Q: What does r2SCAN+D3(BJ) give for 2H-tungsten diselenide (pressurized to 4.5 GPa)?
A: The atomic volume is 19.1 Å^3/atom.
As measured, WSe2 (P63/mmc) at ambient pressure has a volume of 20.26 Å³/atom (diffraction).

Q: What does r2SCAN give for BaNi2P2 in I4/mmm (at 4.5 GPa)?
A: The D(E) averaged from about 0.2 eV below to about 0.2 eV above EF is 0.670 states/eV per atom.

Task: estimate the PBEsol result for Ti₅CrSe₆ in P3̄1m, trigonal.
Answer: B0 96 GPa

Q: What does PBEsol give for ZnBAlS₄ in I4̄, tetragonal?
A: The Debye temperature from elastic wave velocities is 419.5 K.